DFT results

We ran r2SCAN+rVV10 on Rb4CdW2O6F6 (space group R-3m) and found that its ΔHf is -2.64 eV atom⁻¹.
When the rubidium yttrium telluride RbY2Te3 (space group P63/mmc) is calculated with r2SCAN+rVV10, the ΔHf is -1.61 eV atom⁻¹.
When the aluminum niobium bromide AlNbBr8 (space group Cmcm) is calculated with r2SCAN+rVV10, the ΔHf is -1.10 eV atom⁻¹.
When Sn4SbTe2 (space group R-3m) is calculated with r2SCAN, the ΔHf is -0.13 eV atom⁻¹.
We ran r2SCAN on the rhenium silicide Re2Si3 (space group I4/mmm) and found that its ΔHf is -0.33 eV atom⁻¹.
When V3Ni9Cu3Zn (space group P21/m) is calculated with r2SCAN, the ΔHf is -0.16 eV atom⁻¹.
When Ti10C9N (space group P4/m) is calculated with r2SCAN, the ΔHf is -1.09 eV atom⁻¹.
We ran r2SCAN on FePtB (space group Cmcm) and found that its ΔHf is -0.21 eV atom⁻¹.
We ran r2SCAN on Y6SnS4 (space group Cmcm) and found that its ΔHf is -1.85 eV atom⁻¹.
Experimentally, Ba2Si (Pnma) has a formation enthalpy of -107 kJ/mol (powder, Knudsen effusion vapour pressures). We ran HSE06 on Ba2Si (space group Fm-3m) and found that its ΔHf is -0.35 eV atom⁻¹.
As measured, CrB2 (P6/mmm) has a formation enthalpy of -119 kJ/mol (at 298 K, by solute-solvent drop calorimetry). When CrB2 (space group Pmmn) is calculated with r2SCAN, the ΔHf is -0.22 eV atom⁻¹.
We ran r2SCAN on the lithium magnesium cobalt fluoride LiMg4CoF12 (space group P21/m) and found that its ΔHf is -3.38 eV atom⁻¹.
When the calcium hafnium titanium nitride CaHf2Ti2N5 (space group C2/m) is calculated with r2SCAN, the ΔHf is -1.79 eV atom⁻¹.
We ran r2SCAN on TiTa2Sn2C2 (space group P-3m1) and found that its ΔHf is -0.47 eV atom⁻¹.
Measurements on MoO3 (molybdite, Pnma) find a formation enthalpy of -745.2 kJ/mol (298 K). We ran r2SCAN on molybdic anhydride (space group P212121) and found that its ΔHf is -2.06 eV atom⁻¹.
When the sodium indium telluride NaInTe2 (space group I-42d) is calculated with r2SCAN+rVV10, the ΔHf is -0.71 eV atom⁻¹.